Compound, Symmetry, Case, Method, Remark, Result, experiment
tetragonal ScInN2, #123, -, DFT (PBE), -, isotropic shear modulus μ (Hill approximation) 110.7 GPa; Young's modulus (Voigt–Reuss–Hill average) 275.0 GPa; C11 353.9 GPa; C12 65.98 GPa; C13 120.5 GPa, -
MnCoNi6, Pmm2, +1% uniaxial strain along [010], DFT (PBEsol), -, net magnetic moment μ 1.05 μB/atom, -
TaCo2Sn, Fm-3m, -, vdW-DF-C09, -, V/N 14.2 Å³/atom, -
rhombohedral Tl3AsSe3, #160, lattice parameters set to Tl3AsS3 values, DFT (r2SCAN), -, computed band gap 0.62 eV, unstrained Tl3AsSe3 (R3m): band gap 1.3 eV
HfTa2Si3C6, P3m1, -, DFT (PBE), -, density of states within about 0.4 eV of the Fermi energy 0.195 states/eV per atom, -
Hf3WO8, P-4m2, -, DFT (PBEsol), -, V/N 10.6 Å³/atom, -
trigonal ScInGaN3, #156, -0.8% biaxial strain parallel to (10-10), WC, doubtful, hole effective mass (harmonic mean over directions) 0.655 m₀, -
tetragonal Pb2HfNbO6, #123, +1.2% biaxial strain parallel to (110), DFT (PBEsol), -, lattice parameter a 5.774 Å; c 4.124 Å; calculated density 9.442 g cm⁻³; average nearest-neighbor distance 2.197 Å; minimum first-shell distance around Hf 2.057 Å; distance from hafnium to the furthest atom in its first coordination sphere 2.092 Å, -
trigonal Pr2O3, #164, under uniaxial strain of -0.5% in the [0001] direction, DFT (PBEsol), -, V/N 14.5 Å³/atom, unstrained Pr2O3 (P321): volume 15.40 Å³/atom (diffraction)
tetragonal Mg2CdZnO4, #99, -, HSE06@PBE, -, computed band gap 2.06 eV, -
Mo6PbS8, R-3, -, GFN1-xTB (tight binding), -, density of states within about 0.4 eV of the Fermi energy 0.622 states/eV per atom, -
rhombohedral Si4GeSn3, #160, -0.8% biaxial strain parallel to (0001), PET-MAD-S 1.6 (machine-learned potential), -, E(ε) − E(0) 1.236 meV/atom; average in-plane stress (tensile positive) -0.971 GPa, -
zinc-blende InP, F-43m, +1% biaxial strain in the (001) plane, DFT-LDA, without LO-TO splitting, highest-frequency Γ mode without LO–TO splitting 304 cm⁻¹, "unstrained InP (zinc blende (B3), F-43m): highest zone-centre phonon 306.9 cm⁻¹ (confocal micro-Raman)"
hexagonal WNbS4, #187, -, r2SCAN+rVV10, -, V/N 18.9 Å³/atom, -
β-Ti3Au, Pm-3n, -0.8% biaxial strain in the (001) plane, DFT (r2SCAN), -, density of states within about 0.2 eV of the Fermi energy 0.890 states/eV per atom; E(ε) − E(0) 2.388 meV/atom; average in-plane stress (tensile positive) -2.483 GPa, -
cubic GeC7, #215, -, DFT (PBE), -, Poisson's ratio ν_H in the Hill approximation 0.137; empirically estimated Vickers hardness 46.06 GPa; polycrystalline longitudinal elastic wave velocity v_l 12.73 km/s; polycrystalline transverse sound velocity 8.253 km/s; elastic Debye temperature θ_D 1392 K, -